We ran GGA-PBE on a 2D slab of NiSnO$_{2}$ and found that its ionisation energy is 4.1 eV. When a sheet of SnO2 (P-3m1) (1 layer) is calculated with PBE+rVV10L, the ionisation energy is 8.4 eV. Measurements on SnO2 (rutile, P42/mnm) find an ionisation energy of 8.5 eV. We ran SCAN on the (001) face of KSbSe$_{2}$ (No. 13) (18.8 Å thick layer) and found that its ionisation energy is 5.1 eV. When the (100) face of Mg$_{2}$Ge$_{3}$O$_{8}$ (No. 12) (14.6 Å thick layer) is calculated with r²SCAN, the ionisation energy is 5.6 eV. When a (010)-oriented film of InGaAlAs$_{3}$ (~10 Å slab cut parallel to the {100} planes of the tetragonal parent structure) is calculated with HSE06@PBE, the ionisation energy is 5.3 eV. We ran HSE06@PBE on a 2D slab of Ge$_{4}$Se$_{3}$Te (No. 36) (2-layer) and found that its ionisation energy is 4.4 eV. When a sheet of gamma-GaSe (R3m) (2 layers) is calculated with PBE+D3(BJ), the ionisation energy is 5.5 eV. In experiments on GaSe (phase not stated), the ionisation energy is 5.4 eV. We ran GGA-PBEsol on a Ti substitutional on Hf ($\mathrm{Ti_{Hf}}$) in a sheet of hafnium diselenide (HfSe$_{2}$) (substituted fraction x = 1/12) and found that its ionisation energy is 5.4 eV. When a 2D slab of antimony trisulfide (Sb$_{2}$S$_{3}$) (No. 166) (number of layers: 1) is calculated with r2SCAN+D4, the ionisation energy is 5.9 eV. We ran HSE06@PBE on a 2D slab of In$_{2}$TeSe (No. 160) (number of layers: 1) (remark: doubtful) and found that its ionisation energy is 5.7 eV. When a 2D slab of Ga$_{2}$SeS is calculated with GGA-PBEsol (remark: doubtful), the ionisation energy is 6.2 eV. When the (110) face of magnesium oxide (MgO) (6.0 Å thick layer) is calculated with r2SCAN+D4, the ionisation energy is 4.9 eV. In the lab, MgO (Fm-3m) shows an ionisation energy of 6.7 eV (MIES). We ran DFT-LDA on the (11-20) surface of In2Ga2AlP5 (R3m) (4.0 Å film) and found that its ionisation energy is 5.6 eV. When the (11-20) face of Ga$_{2}$AlAsSb$_{2}$ (No. 156) (8.5 Å thick layer) is calculated with HSE, the ionisation energy is 5.2 eV. When a 2D slab of β-indium monoselenide (2-layer) is calculated with PBE+D3(BJ), the ionisation energy is 5.7 eV. We ran PBE+D3 on the (110) face of orthorhombic tridymite (silica) (No. 20) (13.1 Å thick layer) and found that its ionisation energy is 6.5 eV. As measured, SiO2 (amorphous) has an ionisation energy of 9.4 eV.